Calculated properties

Task: estimate the r2SCAN result for Mg6PtAl2 [P-62m, No. 189].
Answer: crystallographic density Dx 3.77 g/cc, decomposition energy (negative if stable) 102 meV atom⁻¹, E_coh 2.82 eV atom⁻¹ and Fermi-level density of states 0.36 per eV per atom

Task: estimate the HSE06 result for CH3Cl [Cmc2_1, No. 36].
Answer: calculated energy band gap 7.15 eV

Task: estimate the r2SCAN result for NaLi2CdTl2 [P4/mmm, No. 123].
Answer: ρph(300 K) along the best-conducting direction (r2SCAN) 15.20 μΩ-cm

Q: What does r2SCAN+rVV10 give for Sr2SnSe3 [Pnma, No. 62]?
A: The net spin moment is 0.00 μB per atom.

Task: estimate the PBEsol result for ThAgPb [P63mc].
Answer: average volume per atom 25.2 Å³/atom

Q: What does PBEsol, harmonic give for Ru3P2 [P-3m1, No. 164]?
A: The lowest Γ-point optical phonon frequency (PBEsol, negative if imaginary) is 155 1/cm, the PBEsol maximum zone-center phonon frequency without the nonanalytic term is 417 1/cm, the PBEsol-calculated frequency of the lowest-lying cell-doubling phonon (negative for an unstable mode) is 32 1/cm, the most negative phonon frequency (PBEsol, 0 if no imaginary modes) is 0 1/cm, the maximum lattice vibrational frequency at the PBEsol level is 441 1/cm and the PBEsol mean phonon frequency ⟨ω⟩ is 244 1/cm.

Task: estimate the a Pourbaix diagram (r2SCAN, with tabulated energies of ions and oxides) result for Ba3Ge2C6H3 [R3m, No. 160] (pH: 7).
Answer: ΔG_pbx (pH 7, 1.23 V) 4.28 eV atom⁻¹, fraction of atoms, not counting oxygen and hydrogen, that pass into solution or the gas phase at pH 7 and a potential of 1.23 V 100 % and PBR based on oxygen-containing solid products (pH 7, 1.23 V) 0.0

Q: What does r2SCAN+rVV10 give for SiC [P6_3/mmc, No. 194]?
A: The crystallographic density Dx is 2.24 g/cc, the decomposition energy (negative if stable) is 564 meV atom⁻¹ and the E_coh is 6.02 eV atom⁻¹.
Measurements on SiC (6H, P63mc) find a density of 3.21 g/cm³ (calculated from cell, X-ray). Measurements on SiC (phase not stated) find a cohesive energy of 1230 kJ/mol, or 6.374 eV per atom (enthalpy of atomization).

Task: estimate the r2SCAN+rVV10 result for half-Heusler ScPtSb [F-43m, No. 216].
Answer: calculated energy band gap 0.75 eV

Task: estimate the r2SCAN+rVV10 result for MgWO4 [Pbcn, No. 60].
Answer: average volume per atom 10.5 Å³/atom
Experiment gives MgWO4 (P2/c) a volume of 10.98 Å³/atom (diffraction).

Q: What does r2SCAN give for Na6SnSb [P-3m1, No. 164]?
A: The calculated energy band gap is 0.00 eV.

Q: What does r2SCAN give for CsRh2S2 [I4/mmm, No. 139]?
A: The enthalpy of formation is -0.64 eV atom⁻¹.

Task: estimate the r2SCAN result for Ca2Pt2In [C2/c, No. 15].
Answer: energy width of the hyperbolic regime 0.00 eV, chroma √(a*² + b*²) 4, perceptual lightness L* 78, a* 0.00, b* (yellowness/blueness) 4 and lowest principal plasma energy 2.45 eV

Q: What does r2SCAN give for D023 TiAl3?
A: The average volume per atom is 15.6 Å³/atom.

Task: estimate the r2SCAN result for ZrNbCAs [P-3m1].
Answer: ρ(300 K) for 8 nm × 8 nm wire from r2SCAN 55.5 μΩ-cm

Task: estimate the r2SCAN result for Pd9Al16 [Fm-3m].
Answer: net spin moment 0.00 μB per atom

Q: What does r2SCAN, averaged at 300 K give for leiteite (ZnAs2O4)?
A: The mean hole effective mass mh* is 3.63 m0.

Q: What does isotropic Eliashberg theory in PBEsol give for BaPd [Cmcm, No. 63]?
A: The Tc (isotropic Migdal–Eliashberg) is 0.0 K.

Task: estimate the HSE06 result for TiSnO4 [P2/c].
Answer: calculated energy band gap 4.36 eV

Task: estimate the HSE06 result for AgAsS2 [Cmc21].
Answer: calculated energy band gap 1.31 eV
Measurements on AgAsS2 (C2/c) find a band gap of 1.95 eV (powder, diffuse reflectance absorption edge).

Q: What does rev-vdW-DF2 give for Zr2PS2 [P-3m1, No. 164]?
A: The average volume per atom is 21.1 Å³/atom.

Task: estimate the HSE06 result for Li4CaAs2 [P6_3/mmc, No. 194].
Answer: calculated energy band gap 1.41 eV

Task: estimate the r2SCAN+rVV10 result for zinc-blende InP.
Answer: max(⟨me*⟩, ⟨mh*⟩) 0.47 m0

Task: estimate the r2SCAN result for Ba4Ge [Pm-3m].
Answer: photon-energy span of the optically clear window above the lowest-lying plasmon mode 0.00 eV, energy width of the hyperbolic regime 0.00 eV, chroma √(a*² + b*²) 1, perceptual lightness L* 75, a* 0.00 and b* (yellowness/blueness) 1